DFT results

## CdCl2-type iron dichloride
RPBE results
net spin moment: 1.33 μB/atom
experiment: saturation moment per atom 1.467 μB (single crystal, in a saturating field, 4.2 K, saturation magnetisation above the metamagnetic transition)

## Magnéli phase tetravanadium heptoxide
vdW-DF2 results
net spin moment: 0.55 μB/atom

## K₂FeGe₃Se₈ [P2₁]
r²SCAN results
remark: in its own antiferromagnetic order
net spin moment: 0.00 μB/atom

## L12 FePt₃ [Pm3̄m]
vdW-DF-cx results
remark: in its own antiferromagnetic order
net spin moment: 0.00 μB/atom
experiment: Fe0.25Pt0.75 (alloy, Fm-3m): saturation moment per atom 0.94 μB (4.2 K, magnetization)

## C15 LaRh2 [Fd-3m]
r2SCAN+D3 results
net spin moment: 0.00 μB/atom

## hexagonal Sc₃In [P6₃/mmc]
B3LYP results
net spin moment: 0.38 μB/atom
experiment: saturation moment per atom 0.038 μB (approximate)

## GdAgGe [P6̄2m]
PBE0 results
remark: in its own antiferromagnetic order
net spin moment: 0.00 μB/atom

## EuTiO3 [Pm-3m]
revPBE results
remark: in its own antiferromagnetic order
net spin moment: 0.00 μB/atom
experiment: EuTiO3 (perovskite, slightly tetragonal at low temperature, I4/mcm): saturation moment per atom 1.346 μB (powder, SQUID magnetometry)

## cubic perovskite rubidium cobalt trifluoride
B3LYP results
remark: in its own antiferromagnetic order
net spin moment: 0.00 μB/atom

## AuCu3-type TmPt₃
LAK results
remark: 4f moments left out
net spin moment: 0.00 μB/atom

## nichromite (nickel(II) chromite)
BEEF-vdW results
net spin moment: 0.57 μB/atom
experiment: saturation moment per atom 0.0457 μB (spinel)

## rutile nickelous fluoride [P4₂/mnm]
OFR2 results
remark: in its own antiferromagnetic order
net spin moment: 0.00 μB/atom

## Mn₂ZnAs₂ [P3̄m1]
MS2 results
remark: in its own antiferromagnetic order
net spin moment: 0.00 μB/atom

## USi₃ (uranium trisilicide) [Pm3̄m]
OFR2 results
net spin moment: 0.00 μB/atom

## UB₄ (uranium tetraboride) [P4/mbm]
r2SCAN-L results
net spin moment: 0.00 μB/atom

## cadmium selenochromite spinel
PBE+U results
net spin moment: 0.86 μB/atom
experiment: saturation moment per atom 0.803 μB (spinel)

## double perovskite Sr₂YbNbO₆
RPBE results
net spin moment: 0.10 μB/atom

## L12 Mn₃Ir
LDA results
net spin moment: 0.16 μB/atom

## La₃Si₂ [P4/mbm]
AM05 results
net spin moment: 0.00 μB/atom

## CaCu5-type lanthanum pentanickel [P6/mmm]
MS2 results
net spin moment: 0.34 μB/atom

## FeGe(OH)₆ [P1]
HSE06 results
net spin moment: 0.14 μB/atom

## manganese(II) metasilicate clinopyroxene
optB88-vdW results
remark: in its own antiferromagnetic order
net spin moment: 0.00 μB/atom

## WTe2 [Pmn21]
optB86b-vdW results
net spin moment: 0.00 μB/atom

## theta-Fe₄Al₁₃ [C2/m]
PBEsol results
net spin moment: 0.00 μB/atom